Simulation summary

Ti₂Sn (space group P6₃/mmc), (11-20) facet, 9.4 Å thick layer by DFT-LDA -> density of electronic states g(E) within roughly 0.2 eV on either side of the Fermi level 0.953 states/eV per atom
ordered Ge₀.₅Si₀.₅C (space group R3m) by DFT (PBE) -> a 3.172 Å, c-axis length 16.26 Å
ordered PbS₀.₅Se₀.₅ (space group Pmn2₁), (100) facet, 8.6 Å thick layer by HSE06 hybrid DFT -> ionization energy 4.87 eV
MoSeTe (space group P6₃mc) by PBE+D3(BJ) -> average volume per atom 21.8 A^3/atom
VCr₂AlO₆ (space group R3) by DFT (PBE) (remark: not the ground state) -> largest atomic spin magnetic moment 2.437 μB
Ga₂Al₂AsSb₃ (space group R3m), tin replacing antimony (site 3 of 3), x_Sn = 8.33% by DFT (PBEsol) -> a 4.261 Å, c-axis length 41.98 Å, ⟨d_NN⟩ (dopant site, 4-fold coordination) 2.621 Å, ΔV/V (per-atom volumes) 0.029 %
SnPtS2Se2 (space group Pm) by r2SCAN meta-GGA -> hole effective mass m_h* harmonically averaged over directions 0.549 mₑ
Ta, thin film exposing the (111) face, film thickness ~10 Å by LDA (VWN) -> density of electronic states g(E) within roughly 0.2 eV on either side of the Fermi level 1.162 states/eV per atom
CdZnGe2O6 (space group R3) by MACE-MPA-0 (machine-learned potential) -> E_form -1.63 eV per atom
Hf₂ZrS₆ (space group C2/m), two-dimensional (2D) nanosheet, 1-layer by optB88-vdW -> ionization energy 6.78 eV
YScSi2O7 (space group C2) by DFT (PBEsol) -> calculated largest spacing between adjacent energy levels near the Fermi level 4.750 eV, calculated ε(lowest unoccupied) − ε(highest occupied) 4.750 eV
Si7Ge (space group P-43m), Ga substituting for Ge, 1 in 4 by DFT-LDA (remark: doubtful) -> substitutional energy 0.55 eV
YSc₂In₂N₅ (space group R-3m) by DFT (PBEsol) -> a 3.280 Å, c-axis length 39.78 Å
ZrSe (space group P6₃/mmc) by DFT (PBE) -> a 3.523 Å, c-axis length 7.464 Å
ordered Zr₀.₅Ti₀.₅W₆ (space group Cmmm) by PW91 -> density of electronic states g(E) within roughly 0.4 eV on either side of the Fermi level 0.595 states/eV per atom
CrCl₃ (space group C2/m), two-dimensional (2D) nanosheet, 2 layers thick by vdW-DF -> largest atomic spin magnetic moment 3.016 μB
γ-GaSe, two-dimensional (2D) nanosheet, 4 layers thick by DFT-LDA (remark: doubtful) -> EA 4.55 eV [experiment: GaSe (phase not stated): electron affinity = 3.35 eV]
Cs₂SiF₆ (space group Fm-3m), (110) facet, 9.4 Å thick layer by DFT (PBEsol) -> EA 1.32 eV
Na₂HgSn (space group F-43m) by PBE+D3(BJ) -> density of electronic states g(E) within roughly 0.4 eV on either side of the Fermi level 0.188 states/eV per atom
ordered Sn₀.₂₅Ge₀.₁₂₅Si₀.₆₂₅ (space group R3m), aluminum replacing silicon (next to 4 Si), sublattice concentration 1/20 by DFT (PBEsol) -> substitutional energy 0.32 eV
Ni₄InSb (space group P-6m2), (11-20) facet, 6.4 Å thick layer by DFT (PBE) -> average distance from each atom to its closest neighbor 2.558 Å, slab thickness between the outermost nuclei 4.929 Å, shortest interatomic distance 2.512 Å
Cu₂O (space group Pn-3m), (111) facet, 7.4 Å thick layer by HSE06 hybrid DFT -> calculated minimum vertical band gap 1.914 eV [experiment: bulk Cu2O (Pn-3m): band gap = 2.2 eV (0 K)]
InGa₃SbAs₃ (space group Amm2) by PET-OMat-S (machine-learned potential) -> aggregate compressional wave velocity V_P 4.113 km s⁻¹, S-wave velocity of the polycrystalline material 2.337 km s⁻¹, elastic Debye temperature θ_D 258.0 K
Cu2InGaO4 (space group P-3m1), (10-10) surface, 5.4 Å film by revPBE+D3(BJ) -> ionization energy 4.91 eV
KLaTi₂O₆ (space group P4/mmm), calcium replacing potassium, sublattice concentration 1/4 by r2SCAN meta-GGA -> a 3.905 Å, c-axis length 7.829 Å, ⟨d_NN⟩ (dopant site, 12-fold coordination) 2.764 Å, ΔV/V (per-atom volumes) -0.183 %
BaLaFe₂O₆ (space group Fm-3m) by MACE-MPA-0 (machine-learned potential) -> incompressibility 169 GPa
wurtzite CdS, (10-10) facet, 14.5 Å thick layer by DFT (PBE) -> calculated band-gap energy 1.36 eV [experiment: bulk CdS (wurtzite, P63mc): band gap = 2.58 eV (exciton reflectance)]
CsCl-type IrGa by DFT-LDA -> average volume per atom 13.5 A^3/atom [experiment: volume = 13.55 Å³/atom (diffraction)]
Cs6O2ICl (space group P-6m2), (11-20) surface, 16.2 Å film by DFT (PBE) -> calculated minimum vertical band gap 1.250 eV
SnGe₂ (space group P3m1) by TPSS -> density of electronic states g(E) within roughly 0.4 eV on either side of the Fermi level 0.079 states/eV per atom
Li₃Mo₂AlO₆ (space group C2/m) by PET-OMat-S (machine-learned potential) -> minimum optical phonon frequency ω_min at the Γ point (imaginary modes negative) 140.8 cm⁻¹
Mg3Au (space group P63/mmc), (0001) surface, 17.1 Å film by AM05 -> density of electronic states g(E) within roughly 0.2 eV on either side of the Fermi level 0.344 states/eV per atom